Computed values

crystal  space group  case  theory  calculated minimum direct energy gap [eV]  expt.
Ba$_2$O$_6$SnZr  Fm$\bar{3}$m, cubic  at a pressure of 1.5 GPa  LAK  5.315  BaZr0.5Sn0.5O3 (alloy, Pm-3m) at ambient pressure: band gap = 4.2 eV (UV-vis diffuse reflectance at room temperature)
ReSTe  F-43m  -0.75% biaxial strain in the (001) plane  HSE06@PBE  1.141  -
rutile SnO2  P42/mnm  +3% biaxial strain in the (001) plane  RPBE  0.363  unstrained SnO2 (rutile, P42/mnm): band gap = 3.6 eV (single crystal)
Cs2Rb2Cl3Br  P4mm  +0.8% biaxial strain in the (100) plane  B3LYP  6.120  -
In$_2$LaO$_6$Sb  P$\bar{3}$m1, trigonal  at a pressure of 6 GPa  HSE06@PBE  3.410  -
CF$_5$Y$_3$  P$\bar{6}$2m, hexagonal  at a pressure of 6 GPa  HSE06@PBE  1.995  -
gahnite (Al$_2$O$_4$Zn)  -  -  PBEsol  4.174  -
KSc2CuO4  C2/m  at 8 GPa  HSE03  4.102  -
ordered In$_{0.5}$Ga$_{0.5}$N  P3m1, trigonal  at a pressure of 6 GPa  PBE0@PBE  2.167  In0.5Ga0.5N (alloy, wurtzite, P63mc): band gap = 1.75 eV (film, 295 K, optical absorption)
GaIn$_5$P$_6$  P3m1, trigonal  -  B3LYP  1.425  -
ThGeO4  I41/a  -1.5% biaxial strain in the (001) plane  HSE03  5.941  -
Br$_3$CsGe  Pm$\bar{3}$m, cubic  with the lattice vectors of CsSnBr$_3$  PBEsol0  2.628  -